Computed values

When GeSiC2 (No. 160) (at 5 GPa) is calculated with PBEsol, the atomic volume is 11.3 A^3/atom.
We ran r2SCAN on Y6P3TeS2 (No. 12) and found that its atomic volume is 23.4 A^3/atom.
When Cd2Fe3Si (R-3m) is calculated with r2SCAN, the atomic volume is 14.7 A^3/atom.
We ran optB86b-vdW on CoPtGe (F-43m) and found that its atomic volume is 14.9 A^3/atom.
When BaAuIn3 (I4mm) is calculated with optPBE-vdW, the atomic volume is 29.1 A^3/atom.
We ran PET-OMAD-S (machine-learned potential) on SrCa2Ga4 (No. 71) (+3.6% biaxial strain in the (001) plane) and found that its atomic volume is 26.6 A^3/atom.
We ran LDA on RbAgTe (No. 187) and found that its atomic volume is 31.6 A^3/atom.
We ran PET-OMat-S (machine-learned potential) on FePb2 (No. 69) and found that its atomic volume is 22.7 A^3/atom.
We ran rVV10+SOC on ZnThN2 (No. 59) and found that its atomic volume is 15.9 A^3/atom.
When YRh2Sn (No. 139) is calculated with vdW-DF2, the atomic volume is 20.2 A^3/atom.
When NiAs-type IrSn is calculated with GAM, the atomic volume is 20.3 A^3/atom. Measurements on IrSn (P63/mmc) find a volume of 19.05 Å³/atom (diffraction).
We ran PBEsol on In3Ga4P6As (R3m) (-3% biaxial strain in the (0001) plane) and found that its atomic volume is 21.7 A^3/atom.
When strontium aluminum tantalate (No. 148) is calculated with HSE06, the atomic volume is 11.8 A^3/atom.
When Y2SnMoO8 (I-4) is calculated with CHGNet 0.3.0+D3(BJ) (machine-learned potential), the atomic volume is 12.7 A^3/atom.
We ran HSE06 on Au (Fm-3m) and found that its atomic volume is 17.6 A^3/atom. Experiment gives Au (Fm-3m) a volume of 16.88 Å³/atom (293 K, diffraction).
When Co4Ni2Pt3 (No. 12) is calculated with PBEsol, the atomic volume is 12.3 A^3/atom.
We ran r2SCAN on AcZn2PAs4 (No. 121) and found that its atomic volume is 23.5 A^3/atom.
When CdHgZn2Se4 (No. 8) (-1% uniaxial strain along [100]) is calculated with r2SCAN, the atomic volume is 25.7 A^3/atom.
We ran PBEsol on Cu2ZnGeTe3S (No. 8) (+3.6% uniaxial strain along [010]) and found that its atomic volume is 24.6 A^3/atom.
We ran BEEF-vdW on RbKPb2S3 (No. 8) and found that its atomic volume is 35.2 A^3/atom.
We ran r2SCAN+rVV10 on inverse perovskite Ti3InN and found that its atomic volume is 14.5 A^3/atom.
When PtAu3 (C2/m) is calculated with EAM (force field), the atomic volume is 16.5 A^3/atom.
We ran PET-OMat-S+D3(BJ) (machine-learned potential) on Na2HfI6 (R-3) and found that its atomic volume is 36.7 A^3/atom.
We ran SCAN+rVV10 on InSbTe2Se (No. 11) and found that its atomic volume is 33.8 A^3/atom.
When WMoIrAl (No. 47) is calculated with PET-OMat-S (machine-learned potential), the atomic volume is 15.1 A^3/atom.
We ran SevenNet-0 (machine-learned potential) on MgRuO4 (Pnc2) and found that its atomic volume is 11.1 A^3/atom.
We ran r2SCAN+D3(BJ) on Al3GaP2As2 (No. 38) (-1.6% uniaxial strain along [100]) and found that its atomic volume is 21.2 A^3/atom.
We ran BLYP on Cs2AgRhF6 (Fm-3m) and found that its atomic volume is 19.0 A^3/atom.
We ran LDA on SrHfPd2 (P4/mmm) and found that its atomic volume is 20.2 A^3/atom.
When Ga3Al2N4As (No. 8) is calculated with SevenNet-l3i5 (machine-learned potential), the atomic volume is 13.0 A^3/atom.
We ran PET-MAD-S 1.6+D3(BJ) (machine-learned potential) on P8Se3S (No. 8) and found that its atomic volume is 20.5 A^3/atom.
We ran r2SCAN on SrSn3Te3Se (No. 38) and found that its atomic volume is 32.6 A^3/atom.